HSE06 run on MgGeO3 (Pbca) finished: formation enthalpy = -2.21 eV per atom; vs expt.: MgGeO3 (phase not stated): formation enthalpy = -1208.3 kJ/mol, or -2.5046 eV/atom (298 K)
r2SCAN+rVV10 run on Ca2TeSe (R3m) finished: formation enthalpy = -1.78 eV per atom
r2SCAN0 run on HfZn2O4 (C2/m) finished: formation enthalpy = -2.57 eV per atom
HSEsol run on CuNa2As (Cmcm) finished: formation enthalpy = -0.44 eV per atom
HSEsol run on BiAlB2O6 (C2) finished: formation enthalpy = -2.40 eV per atom
r2SCAN run on PbFCl-type ZrOS finished: formation enthalpy = -2.77 eV per atom
r2SCAN run on CuLaTe2 (P3m1) finished: formation enthalpy = -1.14 eV per atom
r2SCAN run on Ir3WTi4 (I4/mmm) finished: formation enthalpy = -0.80 eV per atom
r2SCAN+U run on V4O9 (Pnma) finished: formation enthalpy = -2.37 eV per atom
r2SCAN run on Cd7Li (Fm-3m) finished: formation enthalpy = -0.06 eV per atom
r2SCAN run on GaCuBa (P63/mmc) finished: formation enthalpy = -0.23 eV per atom
r2SCAN run on Zr3Al3N (Fd-3m) finished: formation enthalpy = -0.94 eV per atom
r2SCAN+rVV10 run on TiLa3O (Pm-3m) finished: formation enthalpy = -1.13 eV per atom
r2SCAN run on Al4W2Sc (I4/mmm) finished: formation enthalpy = -0.30 eV per atom
r2SCAN+rVV10 run on V5Ge3 (P63/mcm) finished: formation enthalpy = -0.40 eV per atom; vs expt.: V5Ge3 (tetragonal, I4/mcm): formation enthalpy = -331.8 kJ/mol (298 K)
r2SCANh run on wollastonite-type CaGeO3 finished: formation enthalpy = -2.54 eV per atom; vs expt.: formation enthalpy = -1280 kJ/mol (298 K, thermochemical tables)
r2SCAN run on zinc-blende CdTe (F-43m) finished: formation enthalpy = -0.57 eV per atom; vs expt.: formation enthalpy = -102 kJ/mol (298 K)
r2SCAN+rVV10 run on Ni8Ge (I4/mmm) finished: formation enthalpy = -0.08 eV per atom
r2SCAN+rVV10 run on Sn2Cd2Sb3As (C2) finished: formation enthalpy = -0.08 eV per atom
r2SCAN run on Ti2SrO5 (Cmcm) finished: formation enthalpy = -3.34 eV per atom
r2SCAN run on BiSc2Se (I41/amd) finished: formation enthalpy = -1.27 eV per atom
r2SCAN run on Nb2Hg2O7 pyrochlore finished: formation enthalpy = -2.00 eV per atom
r2SCAN+rVV10 run on Nb2Cs3S11 (P21/c) finished: formation enthalpy = -1.04 eV per atom
r2SCAN+rVV10 run on RbLuCdTe3 (Cmcm) finished: formation enthalpy = -1.21 eV per atom